DFT results

VNiRu3Be3 (R-3m, no. 166) / r²SCAN / mean atomic volume 11.0 Å³ per atom
Cu3Au-type MgPt3 / r²SCAN / ΔHf -0.62 eV per atom [expt.: formation enthalpy -178 kJ/mol, or -0.4612 eV/atom (powder, 298 K, solution calorimetry in tin)]
CsPaSe3 (Pm-3m, no. 221) / r2SCAN+rVV10, from the elastic constants / vL (polycrystal) 4.07 km s⁻¹ / transverse elastic wave velocity vt of the polycrystalline material 2.25 km s⁻¹ / elastic Debye temperature 225 K
Cs3As3P4 (Cm) / r²SCAN / ΔHf -0.48 eV per atom
Rb2LiAlF6 (R-3m, no. 166) / r2SCAN0 / calculated electronic band gap 11.30 eV
W2NiB2 (I4/mmm, no. 139) / r²SCAN / ΔHf -0.12 eV per atom
CdSiF6 (Fm-3m) / r²SCAN / theoretical density 3.55 g/cm3 / cohesive energy per atom 4.44 eV per atom
Ba2CrRuO6 (Fm-3m, no. 225) / r2SCAN+rVV10 / theoretical density 7.00 g/cm3 / ΔE vs. competing phases -24 meV atom⁻¹ / cohesive energy per atom 5.66 eV per atom
Al2ReO6 (P-31m) / r²SCAN / ΔHf -2.51 eV per atom
I (P41212) / PBE / ΔHf -0.01 eV per atom
RhPtBe2 (Fm-3m, no. 225) / r²SCAN / ΔHf -0.80 eV per atom
Ru3As4Te2 (P21/c) / HSE06 / calculated electronic band gap 1.53 eV
Tl2ThF6 (P-62m, no. 189) / optB86b-vdW / ΔHf -3.21 eV per atom
C2H3NCl4 (P21/m) / r2SCAN+D4 / calculated Eg^dir 3.38 eV
Hf2TeO6 (P21/c, no. 14) / DD-r2SCANH with spin-orbit coupling / DD-r2SCANH minimum direct gap minus fundamental gap 0.18 eV
LiGaI3 (C2/m, no. 12), ion: Li, by: vacancy, directions: 1 / r2SCAN+rVV10 (on a learned potential's structures, which DFT didn't relax again where its forces were small, with any size correction from that potential's own relaxations) / migration barrier for vacancy-mediated Li diffusion 0.46 eV
K2RhTl (Fm-3m, no. 225) / r²SCAN / mean atomic volume 30.2 Å³ per atom
CsFeVSe4 (I-4, no. 82) / r²SCAN / ΔHf -0.90 eV per atom
CdS2O7 (P21) / the Bethe-Salpeter equation (on r2SCAN's bands) / S1 exciton binding energy (BSE) 1.262 eV / splitting between the lowest singlet and the lowest bright exciton 493 meV / energy spacing from the lowest singlet exciton (S1) to the first nondark one 65 meV / total oscillator strength per unit volume of the lowest-energy bright exciton 0.25 per nm³ / oscillator strength f of the lowest-energy bright exciton, maximized over light polarization 0.8 per nm³ / exciton singlet–triplet splitting 193.0 meV
As2TeSe2 (Cmc21) / r2SCAN+rVV10 / ΔHf -0.05 eV per atom
Rb2CuVS4 (Fddd, no. 70) / HSE06 / calculated Eg^dir 2.25 eV
Zr2Rh2Sn (P4/mbm) / r²SCAN / theoretical density 9.03 g/cm3 / cohesive energy per atom 5.93 eV per atom / D(EF) 0.45 per eV per atom
Zr3Pd4Cd(211) slab (Im-3m, no. 229) / r²SCAN / workfunction 3.59 eV
Ba3Ti2Os2O12 (Pn-3m, no. 224) / r²SCAN / mean atomic volume 13.0 Å³ per atom
Lu3Ni2TaO9 (P212121, no. 19), compare: mixture / PBEsol against the same mixture relaxed again / PBEsol decomposition energy ΔE_decomp (compound minus competing-phase mixture) 32 meV atom⁻¹
ZrTe2I2 (Cm) / r2SCAN+D4 / ΔHf -0.78 eV per atom
magnesium fluorotitanate (R-3, no. 148) / r2SCAN+U / ΔHf -3.75 eV per atom
Pb4Fe3O8 (Amm2, no. 38) / r2SCAN+U / net spin moment 0.07 Bohr magnetons per atom
trilithium phosphide (Fm-3m, no. 225) / r²SCAN / mean atomic volume 13.0 Å³ per atom [expt.: Li3P (P63/mmc): volume 14.63 Å³/atom (167 K, diffraction)]
Cs3AuSn4 (Imm2) / r²SCAN / mean atomic volume 44.6 Å³ per atom
LaAuTe (P63/mmc, no. 194) / PBE / mean atomic volume 28.4 Å³ per atom
YH3 (P63) / GW (G0W0@r2SCAN) / calculated electronic band gap 1.31 eV [expt.: YH3 (hexagonal, P-3c1): band gap 2.6 eV]